Computed values

Formula, Symmetry, System, observed, Method, Remark, Workfunction [eV]
Hf3Ge2(1 0 0), P4/mbm, film thickness 3.6 Å, -, PBE, -, 4.03
CoPtGe2(1 0 0), Pmn21, film thickness 5.4 Å, -, PBE, -, 4.65
iron(0 0 1), Fm-3m, film thickness 13.6 Å, Fe (Im-3m): work function 4.67 eV ((001) face), r2SCAN, doubtful, 4.98
YTh3(1 1 1), Pm-3m, film thickness 8.6 Å, -, r2SCAN, -, 3.67
Ti2Mo2CN(1 0 0), Imm2, film thickness 8.4 Å, -, PBE, -, 3.73
IrCoAl2, -, "(110) film, about 8 Å thick", -, PBEsol, -, 5.02
LaSn2(1 0 0), Cmmm, film thickness 4.5 Å, -, revPBE, -, 2.89
TaWSi4, Cmmm, "(010) surface, 12.0 Å film", -, PBEsol, -, 4.32
WTiC2(10-10), R-3m, film thickness 3.5 Å, -, r2SCAN, -, 3.92
TaMo3Se8, -, "Bi replacing Mo (site 2 of 3) in a sheet, site fraction 1/9", -, optB86b-vdW, -, 5.42
monteponite (cadmium(II) oxide), -, "(1 1 0) slab, film thickness 6.6 Å", -, r2SCAN+rVV10, -, 5.10
FeSbAs(1 0 0), Pmn21, film thickness 7.5 Å, -, PBEsol, doubtful, 4.46